DFT results

Within r2SCAN, orthorhombic Br1 F1 Sn1 in Pnma, No. 62 is found to have an incompressibility of 14 GPa.
Within PBEsol, rhombohedral cadmium gallium oxide (CdGa2O4) in R3m, No. 160 is found to have an incompressibility of 158 GPa.
Within r2SCAN, orthorhombic Al1 N1 O1 Zn1 in Pca21, No. 29 is found to have an incompressibility of 177 GPa.
Within r2SCAN, rhombohedral thallium hafnium vanadium oxide (TlHf2V3O12) in R-3c, No. 167 is found to have an incompressibility of 97 GPa.
monoclinic Cd2 S2 Se6 Si3 in P2, No. 3 was studied in r2SCAN, where its incompressibility equals 31 GPa.
Within r2SCAN, monoclinic Cl2 H1 P5 Pt5 S5 in Cc, No. 9 is found to have an incompressibility of 38 GPa.
Within r2SCAN, layered perovskite Sr2Nb2O7 in Cmc21, No. 36 is found to have an incompressibility of 110 GPa.
monoclinic titanium ruthenium oxide (TiRuO4) in P21/c, No. 14 was studied in r2SCAN, where its incompressibility equals 245 GPa.
Within r²SCAN+rVV10, orthorhombic As1 Cd2 Ga1 S2 in Cmc21, No. 36 is found to have an incompressibility of 66 GPa.
ZrTa2C2 in Immm was studied in r2SCAN, where its incompressibility equals 218 GPa.
Within r²SCAN+rVV10, trigonal As2 Pd3 Se8 in P-3m1, No. 164 is found to have an incompressibility of 21 GPa.
CsBa5Ta3Nb3O18 in Pmm2 was studied in r2SCAN, where its incompressibility equals 186 GPa.
trigonal Be3 Ge1 Mg1 N4 in P3m1, No. 156 was studied in r2SCAN, where its incompressibility equals 192 GPa.
Within r²SCAN+U, LiNbO3-type MgTiO3 in R3c, No. 161 is found to have an incompressibility of 178 GPa. Experiment gives MgTiO3 (R-3) a bulk modulus of 161 GPa (single crystal, high-pressure single-crystal X-ray diffraction).
hexagonal Al1 N3 O1 Si2 in P63/m, No. 176 was studied in r2SCAN, where its incompressibility equals 215 GPa.
Within r2SCAN, hexagonal scandium bismuth antimonide (Sc3BiSb2) in P63/mmc, No. 194 is found to have an incompressibility of 68 GPa.